DFT results

TiCu$_2$ in P6/mmm was studied in BEEF-vdW, where its cell volume per atom equals 14 Å³ per atom.

Within GGA-PBEsol, CuCd$_2$GaS$_4$ in I-4 (using the CuHg$_2$GaS$_4$ cell parameters) (remark: without LO-TO splitting) is found to have a maximum zone-center phonon frequency (no LO-TO splitting) of 335 cm^-1.

Within rSCAN, Pb$_2$SnZnSe$_4$ in Pm (remark: doubtful: it includes the strain energy of another functional's geometry) is found to have a ΔH$_f$ of -0.5 eV per atom.

In experiments on Ag2LaSi2 (I4/mmm), the volume is 19.63 Å³/atom (diffraction). Ag$_2$LaSi$_2$ in P4/mmm was studied in GGA-PBEsol, where its cell volume per atom equals 19 Å³ per atom.

Experimentally, unstrained Al2O3 (hR10, R-3c) has a band gap of 8.7 eV (ceramic, >99% purity). Al$_2$O$_3$ in R3m (+2.4% equibiaxial strain in (10-10)) was studied in HSE, where its theoretical VBM–CBM gap equals 5.9 eV.

Pb$_4$AsSbBr$_2$ in P2/m was studied in r²SCAN, where its minimum optical phonon frequency ω$_{min}$ at the Γ point (imaginary modes negative) equals 25.20 cm^-1.

Within GGA-PBEsol, LaNi$_2$BiC in Cmcm is found to have a compression modulus of 98 GPa.

GdMnCo$_4$ in F-43m was studied in GGA-PBEsol (remark: not the ground state), where its density of states within about 0.2 eV of the Fermi energy equals 1.226 states/eV per atom, its spin polarisation near the Fermi level equals -72.16 % and its largest atomic spin magnetic moment equals 6.816 μ_B.